First-principles data

tetragonal ordered Li$_3$OCl$_{0.5}$Br$_{0.5}$ in P4/mmm, uniaxially strained by +1.2% along [001]
functional: PBEsol+D3(BJ)
lowest zone-centre optic mode frequency (negative when imaginary): 125.2 cm^-1

rhombohedral YAlN$_2$ in R-3m
functional: PBE
bulk elastic modulus: 186 GPa

tetragonal NaMnVF$_6$ in P4$_2$nm, (001) in-plane biaxial strain of +1%
functional: r²SCAN
net magnetic moment μ: 0.78 μB/atom

monoclinic InGa$_4$AlN$_6$ in Cm, (010) in-plane biaxial strain of -1%
functional: HSE06@PBE
calculated lowest direct band-gap energy E$_{dir}$: 2.929 eV

monoclinic ordered TiSi$_{0.625}$Ge$_{0.375}$ in C2/m
functional: PBE
remark: doubtful: the average over energy may be far from the value at the Fermi level itself, and can even change the other way
density of states within about 0.4 eV of the Fermi energy: 0.590 states/eV per atom

trigonal NbSn$_2$S$_5$Se in P3m1
functional: r²SCAN+D3(BJ)
cell volume per atom: 22.3 Å^3/atom

trigonal Ti$_6$CN$_5$ in P-3m1
functional: PBE
cell volume per atom: 9.7 Å^3/atom

hexagonal MgFBr in P6$_3$/mmc
functional: PBEsol
directionally averaged hole effective mass (harmonic mean): 1.558 m_e

Al2SbP in Ima2
functional: MACE-MPA-0 (machine-learned potential)
ΔE vs. R3m order: -2.077 meV per atom

tetragonal ordered CdS$_{0.5}$Se$_{0.5}$ in P4/nmm
functional: LDA
remark: doubtful: it includes the strain energy of another functional's geometry
heat of formation: -0.50 eV per atom

tetragonal ordered CuAl$_{0.5}$Ga$_{0.5}$S$_2$ in I-4, (001) in-plane biaxial strain of -1%
functional: PET-OMAD-S (machine-learned potential)
strain energy: 1.020 meV per atom
mean in-plane normal stress in the tension-positive convention: -0.906 GPa

rhombohedral CuGaOSe in R3m
functional: revPBE
density of states within about 0.2 eV of the Fermi energy: 0.390 states/eV per atom
average Fermi velocity: 3.009 10⁵ m/s

rhombohedral In$_4$NPAs$_2$ in R3m
functional: PET-MAD-S 1.6 (machine-learned potential)
G$_H$: 28.11 GPa
Young's modulus (Voigt–Reuss–Hill average): 74.09 GPa
stiffness matrix element C11: 105.6 GPa
stiffness matrix element C12: 48.09 GPa
stiffness matrix element C13: 41.36 GPa
stiffness matrix element C33: 139.3 GPa

rhombohedral ordered PbSnS$_{1.5}$Se$_{0.5}$ in R3m, under +3.6% shear between [0001] and [1-100]
functional: PBE
strain energy: 2.793 meV per atom
τ: 1.009 GPa

α-Bi$_2$Se$_3$, (0001) in-plane biaxial strain of +2%
functional: PBE+D3(BJ)
remark: without LO-TO splitting
highest phonon wavenumber at q = 0 (without LO–TO splitting): 172 cm^-1
observed: unstrained Bi2Se3 (R-3m): highest zone-centre phonon = 173 cm⁻¹ (Raman)

K4CdP2 in R-3m, +1.6% uniaxial strain along [11-20]
functional: MS2
remark: doubtful
directionally averaged hole effective mass (harmonic mean): 2.364 m_e